| Compound | Symmetry | System | experiment | Method | Remark | Average volume per atom [Å3/atom] |
|---|---|---|---|---|---|---|
| FeGa2Te4 | P-42m, no. 111 | -3.6% [001] uniaxial strain | - | GGA-PBEsol | not the ground state | 28.8 |
| As2CsK2RbZn | R3m, no. 160 | - | - | LDA | - | 36.9 |
| C2LiS2 | C2/m, no. 12 | - | - | r²SCAN | - | 18.6 |
| cubic BaF2 | Fm-3m | started as fluorite | volume = 19.86 Å³/atom (diffraction) | optB88-vdW | - | 19.9 |
| BaSbAs | Amm2 | - | - | rMS-RPBEl | - | 33.0 |
| MgSSe4Zn4 | R3m, no. 160 | - | - | PBEsol0 | - | 22.3 |
| AcNaSe2Sr2Te2 | P2/m, no. 10 | - | - | r²SCAN | - | 33.9 |
| NbS2IBr | P-1 | - | - | rVV10 | - | 27.0 |
| Si2Ta | Fddd, no. 70 | - | Si2Ta (P6422): volume = 14.47 Å³/atom (diffraction) | HSE | - | 14.6 |
| MoTiZn4 | P4/mmm, no. 123 | - | - | OFR2 | - | 14.2 |
| SrY2F8 | C2/m | -1% uniaxial strain along [001] | - | rev-vdW-DF2 | - | 13.3 |
| CeSn3O8 | Pm-3m | - | - | optPBE-vdW | - | 12.1 |
| Na2SbTe4Y | P2/m, no. 10 | - | - | GGA-PBEsol | - | 30.8 |
| hawleyite (CdS) | - | (110)-plane biaxial strain: +1% | unstrained CdS (F-43m): volume = 24.81 Å³/atom (diffraction) | r²SCAN | - | 25.7 |
| Bi3HfHgLa | P21/m, no. 11 | - | - | HSE | - | 29.1 |
| GeMo2Sb2Si | P-4m2, no. 115 | - | - | optB86b-vdW | - | 18.0 |
| YScPd2 | Fm-3m | - | - | vdW-DF3-opt2 | - | 19.4 |
| Mg3Cu2Zn | Cmmm | - | - | PET-OMat-S (machine-learned potential) | - | 16.2 |
| Ca2GeSe4Sn | P2/m, no. 10 | - | - | MACE-MPA-0 (machine-learned potential) | - | 26.5 |
| C2Zr3 | P-3m1, no. 164 | - | - | PET-MAD-S 1.6 (machine-learned potential) | - | 16.0 |
| CGe6Si | P3m1, no. 156 | (0001)-plane biaxial strain: +1.5% | - | r²SCAN | - | 20.2 |
| Cl3HgLi | C2/m, no. 12 | - | - | HSE06+D3(BJ) | - | 23.9 |
| GeOV2 | R3m, no. 160 | - | - | LDA | - | 11.0 |
| AlB3N4 | P-43m, no. 215 | - | - | LDA | - | 6.8 |